DFT-HSE06 run on elpasolite Cs2KScCl6 (Fm-3m) finished: computed minimum vertical gap between the valence and conduction bands = 5.70 eV
DFT-r2SCAN run on hexagonal Er3ReSi2 (P63/mcm, #193) (remark: 4f moments left out) finished: magnetization M = 0.00 μB per atom
DFT-PBE run on PrSiB3 (P4/mbm) (remark: 4f moments left out) finished: magnetization M = 0.00 μB per atom
r2SCAN+U run on orthorhombic MnFeO4 (Pmn21, #31) finished: highest magnetic moment on any atom = 3.33 μB, μ_0M_s = 0.00 T, E(lowest non-FM order) − E(FM) = -29.7 meV per magnetic atom
DFT-r2SCAN run on KReBr4Cl2 (C2/c) finished: mean atomic volume = 29.4 Å³/atom
DFT-r2SCAN run on Ni3S2 (R32) finished: bulk modulus K = 139 GPa
r2SCAN+U run on orthorhombic KTlCoWO6 (Imm2, #44) finished: mean atomic volume = 12.4 Å³/atom
DFT-r2SCAN run on rhombohedral cadmium metastannate finished: formation energy per atom = -1.64 eV atom⁻¹
DFT-PBE run on tetragonal CaSnAs2 (I-42d, #122) finished: magnetization M = 0.00 μB per atom
r2SCAN+rVV10 run on CeFe2P2 (I4/mmm) finished: calculated density = 7.13 g/cm^3, energy above the convex hull of competing phases = 13 meV per atom, E_coh per atom = 5.15 eV atom⁻¹, DOS at the Fermi level = 0.39 per eV per atom
DFT-r2SCAN run on Fe2GaGe (I4/mmm) finished: highest magnetic moment on any atom = 2.77 μB, μ_0M_s = 1.16 T, unsigned degree of spin polarisation at EF = 51 %
r2SCAN+rVV10 run on Rb4CdBr6 (R-3c) finished: mean atomic volume = 35.5 Å³/atom; vs experimental value: volume 36.26 Å³/atom (diffraction)
r2SCAN+U run on SrCo2O3 (Cmcm) finished: formation energy per atom = -1.71 eV atom⁻¹
the RPA on formation and cohesion (on PBEsol's orbitals) run on CsPb2Br5 (P4/mbm) finished: formation energy E_f at the RPA level = -1.31 eV atom⁻¹, cohesive energy in the random-phase approximation = 2.73 eV atom⁻¹
r2SCAN+U run on rhombohedral CoFe3O6 (R3, #146) finished: mean atomic volume = 9.8 Å³/atom
DFT-PBE run on orthorhombic VReB2 (Amm2, #38) finished: calculated density = 11.27 g/cm^3, energy above the convex hull of competing phases = 29 meV per atom, E_coh per atom = 7.00 eV atom⁻¹, DOS at the Fermi level = 0.53 per eV per atom